DFT results

Task: estimate the HSE06@PBE result for Ga2InP3 (space group Cm) (under uniaxial strain of +1.5% in the [100] direction).
Answer: calculated bandgap energy 1.91 eV

Q: What does revPBE give for AgI (space group Fm-3m) (-0.8% biaxial strain in the (001) plane)?
A: The calculated bandgap energy is 0.47 eV.
Measurements on unstrained AgI (cubic) find a band gap of 2.8 eV.

Task: estimate the HSE06@PBE result for ordered Ga0.5Al0.5As0.5Sb0.5 (space group P3m1).
Answer: calculated bandgap energy 0.74 eV

Q: What does AM05 give for ZrPbO2Se (space group P4mm) ((100) in-plane biaxial strain of +2%)?
A: The calculated bandgap energy is 2.02 eV.

Q: What does HSE06@PBE give for Mg3P2 (space group Pn-3m) ((111) in-plane biaxial strain of +1.5%)?
A: The calculated bandgap energy is 1.67 eV.
Measurements on unstrained Mg3P2 (Ia-3) find a band gap of 1.6 eV (approximate value).

Q: What does HSE06@PBE give for a two-dimensional (2D) nanosheet of SnSSe (uniaxial strain εxx = +1.2%, x ∥ shortest lattice vector)?
A: The calculated bandgap energy is 1.61 eV.

Q: What does LAK give for Sn2PbBaO6 (space group Amm2)?
A: The calculated bandgap energy is 1.87 eV.

Q: What does DFT (PBEsol) give for Ni2CoSi6 (space group I4/mmm) (under uniaxial strain of -1% in the [100] direction)?
A: The calculated bandgap energy is 0.00 eV.

Q: What does DFT (r2SCAN) give for CdGePAs (space group R3m) (-3% uniaxial strain along [0001])?
A: The calculated bandgap energy is 0.00 eV.

Task: estimate the HSE03 result for Sn3WS7Se (space group P3m1).
Answer: calculated bandgap energy 0.00 eV

Q: What does HSE06@PBE give for Hf3Si3N8 (space group P-6)?
A: The calculated bandgap energy is 3.56 eV.

Task: estimate the WC result for Sr2NaSiI (space group P4mm).
Answer: calculated bandgap energy 0.00 eV

Q: What does HSE06@PBE give for AlGa2YN4 (space group Pm) ((001) in-plane biaxial strain of -0.8%)?
A: The calculated bandgap energy is 2.99 eV.

Q: What does DFT (PBEsol) give for TiHf2O6 (space group I4/mmm) (at p = 8 GPa)?
A: The calculated bandgap energy is 1.51 eV.

Q: What does DFT (PBE) give for RuFe2Pd (space group P4/mmm) (-2.4% biaxial strain in the (001) plane) (remark: doubtful)?
A: The calculated bandgap energy is 0.00 eV.

Task: estimate the hybrid DFT (HSE06) result for zinc-blende BeO.
Answer: calculated bandgap energy 8.65 eV
As measured, BeO (P63mc) has a band gap of 10.6 eV.

Task: estimate the GW (G0W0 from PBE) result for cubic CdKF3.
Answer: calculated bandgap energy 6.06 eV

Task: estimate the DFT (PBE) result for Sn2Zn3Pt3 (space group Pmm2) ((010) in-plane biaxial strain of +2%).
Answer: calculated bandgap energy 0.00 eV

Q: What does hybrid DFT (HSE06) give for cubic TiSrO3 (space group Pm-3m)?
A: The calculated bandgap energy is 3.19 eV.
When it is measured, the band gap is 3.2 eV (powder, photoelectrochemical photocurrent spectrum).

Q: What does DFT (PBEsol) give for ordered Al0.5Ga1.5O3 (space group Cm)?
A: The calculated bandgap energy is 2.71 eV.
Experiment gives Al0.5Ga1.5O3 (alloy, monoclinic beta, C2/m) a band gap of 5.15 eV (film, XPS energy loss onset).

Task: estimate the optB88-vdW result for 10H-SiC (space group P3m1).
Answer: calculated bandgap energy 2.17 eV
Experiment gives SiC (phase not stated) a band gap of 2.86 eV (single crystal, 300 K, optical absorption).

Task: estimate the DFT (PBE) result for rock-salt TiN (space group Fm-3m) (-1.2% uniaxial strain along [111]).
Answer: calculated bandgap energy 0.00 eV
Experimentally, unstrained TiN (rock-salt (B1), Fm-3m) has a band gap of 0 eV (a metal, no gap).

Q: What does DFT (r2SCAN) give for CoW7 (space group C2/m) (remark: not the ground state)?
A: The calculated bandgap energy is 0.00 eV.

Task: estimate the r2SCAN+rVV10 result for In4C2Sn (space group R3m).
Answer: calculated bandgap energy 0.00 eV

Task: estimate the GW (G0W0 from PBE) result for ordered Si0.75Sn0.25 (space group P-4m2) ((001) in-plane biaxial strain of -1.6%).
Answer: calculated bandgap energy 0.43 eV

Q: What does DFT (LDA) give for SnGeS4 (space group I-4) (remark: doubtful: it relaxed to a cell whose proportions differ from the given one's by over 8%)?
A: The calculated bandgap energy is 1.70 eV.

Q: What does DFT (PBE) give for rock-salt AgCl (space group Fm-3m)?
A: The calculated bandgap energy is 1.17 eV.
As measured, it has a band gap of 3.2 eV (rock-salt, 300 K, indirect).

Q: What does PBE0@PBE give for WMoO6 (space group Imma)?
A: The calculated bandgap energy is 2.40 eV.

Task: estimate the DFT (PBE) result for Ti2ZrPb3O9 (space group Pmm2) ((001) in-plane biaxial strain of -1%) (remark: doubtful: it relaxed to a cell whose proportions differ from the given one's by over 8%).
Answer: calculated bandgap energy 2.21 eV

Q: What does hybrid DFT (HSE06) give for MoHfSe3Te (space group P3m1)?
A: The calculated bandgap energy is 0.00 eV.

Task: estimate the AM05 result for AlScLa2O6 (space group P4/mmm) (at p = 2.5 GPa).
Answer: calculated bandgap energy 2.87 eV

Q: What does rVV10 give for Sn2SSe (space group Amm2)?
A: The calculated bandgap energy is 0.46 eV.